Simulation summary

According to r²SCAN+rVV10, aluminum arsenate (AlAsO₄) (space group P2₁/c, No. 14) has a B0 of 240 GPa. As measured, AlAsO4 (trigonal, P3121) has a bulk modulus of 36 GPa.

According to r2SCAN, Ga18 Mg11 S36 (space group P1, No. 1) has a modulus of elasticity of 49 GPa.

At the HSE06 level, La1 O6 Pb1 Rh1 Ti1 (space group R3, No. 146) shows a calculated E_gap of 2.75 eV.

At the r2SCAN level, N1 Te1 Th1 (space group P4/nmm, No. 129) shows a max. atomic moment of 0.32 μB, a Js of 0.09 T, a magnitude of the spin polarization at the Fermi level of 16 % and a FM stabilisation energy against the most favourable competing order of 4 meV per magnetic atom.

According to PBEsol, TiTc (space group Pm-3m) has a mass density of 8.38 g cm⁻³ and a N(EF) of 0.79 per eV per atom.

At the r2SCAN level, Bi1 Cu4 Na2 O8 (space group P2/c, No. 13) shows a shear modulus of 23 GPa and a modulus of elasticity of 62 GPa.

At the r²SCAN+rVV10 level, Nb1 Te3 Zr2 (space group P6̄2m, No. 189) shows a shear modulus of 63 GPa and a modulus of elasticity of 159 GPa.

According to a learned potential, on slabs that it relaxed and DFT didn't, praseodymium aluminate (PrAlO₃) (space group Pm3̄m, No. 221) has a Wulff-averaged surface energy from slabs optimized by a machine learning interatomic potential without DFT relaxation of 1.90 J/m2, a percentage area of the dominant form in the equilibrium habit, from slabs optimised with a machine-learned interatomic potential and not DFT of 66 %, a Wulff shape flatness (MLIP-relaxed slabs, no DFT relaxation) of 1, an elongation of the Wulff construction from slabs optimized with a machine learning interatomic potential but not with DFT of 1 and a Wulff particle sphericity Ψ (surface slabs relaxed by a machine-learning force field, not DFT) of 0.97.

According to r2SCAN, α-terbium metaborate has a cell volume per atom of 9.6 Å³/atom. Experiment gives it a volume of 9.72 Å³/atom (293 K, diffraction).

At the HSE06 level, Gd2 Hf1 Mg1 O6 (space group Ibca, No. 73) shows a calculated E_gap of 5.09 eV.

At the r2SCAN level, Ag4 Ga3 Sc8 Sn1 (space group P4/mmm, No. 123) shows an E_form of -0.48 eV/atom.

According to r2SCAN, Mg4 N20 Re1 Ti15 (space group P4/m, No. 83) has an energy above the convex hull of competing phases of 31 meV atom⁻¹ and a N(EF) of 0.25 per eV per atom.